formula	symmetry	case	method	result	lab value
Li4CaSe2I2	P4/mmm	-	MACE-MPA-0 (machine-learned potential)	Hill shear modulus 9.88 GPa; aggregate Young's modulus Y (VRH) 25.53 GPa; C11 33.87 GPa; C12 14.42 GPa; C13 14.96 GPa; C33 27.77 GPa	-
ScZnInO4	R3m	-	SevenNet-l3i5+D3(BJ) (machine-learned potential)	Hill shear modulus 49.59 GPa; aggregate Young's modulus Y (VRH) 133.5 GPa; C11 228.1 GPa; C12 140.7 GPa; C13 90.40 GPa; C33 214.2 GPa	-
Y3GaN4	Cmmm	on the lattice of Y3InN4	DFT (PBEsol)	Hill shear modulus 62.93 GPa; aggregate Young's modulus Y (VRH) 163.5 GPa; Poisson's ratio (Hill) 0.299; longitudinal sound velocity vl (polycrystalline) 6.121 km s⁻¹; shear sound speed (polycrystalline) 3.277 km s⁻¹	-
CuPt-ordered In2AsSb	R3m	-	optB88-vdW	Hill shear modulus 19.75 GPa; aggregate Young's modulus Y (VRH) 51.01 GPa; C11 70.23 GPa; C12 28.11 GPa; C13 22.99 GPa; C33 78.20 GPa	-
GaAs	Fm-3m	on the lattice of InAs	MACE-MPA-0 (machine-learned potential)	Hill shear modulus 15.56 GPa; aggregate Young's modulus Y (VRH) 37.61 GPa; C11 42.93 GPa; C12 10.83 GPa; C44 15.24 GPa; Poisson's ratio (Hill) 0.209	unstrained GaAs (F-43m): shear modulus 46.6 GPa, Young's modulus 124 GPa, Poisson's ratio 0.24
HfSiC2	P63mc	-	PET-OMat-S (machine-learned potential)	Hill shear modulus 45.80 GPa; aggregate Young's modulus Y (VRH) 125.2 GPa; C11 255.2 GPa; C12 89.41 GPa; C13 119.9 GPa; C33 244.1 GPa	-
VMn3O8	C2/m	-	PET-OMat-S (machine-learned potential)	Hill shear modulus 97.54 GPa; aggregate Young's modulus Y (VRH) 248.2 GPa	-
WMoN2	Pmm2	-	PET-OMAD-S (machine-learned potential)	Hill shear modulus 117.5 GPa; aggregate Young's modulus Y (VRH) 316.3 GPa; Poisson's ratio (Hill) 0.346; longitudinal sound velocity vl (polycrystalline) 6.246 km s⁻¹; shear sound speed (polycrystalline) 3.032 km s⁻¹; Debye temperature ΘD from the average sound velocity 470.9 K	-
Ge3C	P3m1	-	MACE-MPA-0 (machine-learned potential)	Hill shear modulus 36.21 GPa; aggregate Young's modulus Y (VRH) 94.64 GPa; C11 114.7 GPa; C12 52.68 GPa; C13 58.38 GPa; C33 186.4 GPa	-
IrRhAl6	P-6m2	-	PET-OMAD-S (machine-learned potential)	Hill shear modulus 45.28 GPa; aggregate Young's modulus Y (VRH) 123.9 GPa; C11 235.0 GPa; C12 151.6 GPa; C13 98.09 GPa; C33 247.8 GPa	-
B1 BeTe	-	-	GFN1-xTB (tight binding)	Hill shear modulus 105.1 GPa; aggregate Young's modulus Y (VRH) 235.5 GPa; relative energy vs. the wurtzite polymorph 713.4 meV/atom	-
TiTaNbC3	P-3m1	P-3m1 ordering, 33% unlike pairs	SevenNet-l3i5 (machine-learned potential)	Hill shear modulus 166.0 GPa; aggregate Young's modulus Y (VRH) 416.2 GPa; frequency of the highest optical mode at Γ in the computed cell 670.9 cm^-1; total-energy difference E − E(ordered P3m1) 3.135 meV/atom	-
zinc-blende SnGe	-	-	r2SCAN meta-GGA	Hill shear modulus 35.84 GPa; aggregate Young's modulus Y (VRH) 88.23 GPa; C11 88.78 GPa; C12 37.58 GPa; C44 44.90 GPa	-
MoB4	Immm	-	MACE-MPA-0 (machine-learned potential)	Hill shear modulus 211.0 GPa; aggregate Young's modulus Y (VRH) 503.3 GPa; frequency of the highest optical mode at Γ in the computed cell 833.4 cm^-1; Poisson's ratio (Hill) 0.193; longitudinal sound velocity vl (polycrystalline) 10.18 km s⁻¹; shear sound speed (polycrystalline) 6.281 km s⁻¹	-
rock-salt YN	Fm-3m	-	DFT (PBEsol)	Hill shear modulus 130.5 GPa; aggregate Young's modulus Y (VRH) 312.6 GPa; C11 353.1 GPa; C12 81.94 GPa; C44 127.3 GPa; Poisson's ratio (Hill) 0.198	-
A-site-ordered spinel CuInCr4S8	-	-	MACE-MPA-0 (machine-learned potential)	Hill shear modulus 36.70 GPa; aggregate Young's modulus Y (VRH) 95.77 GPa; C11 123.5 GPa; C12 60.79 GPa; C44 40.77 GPa; Poisson's ratio (Hill) 0.305	-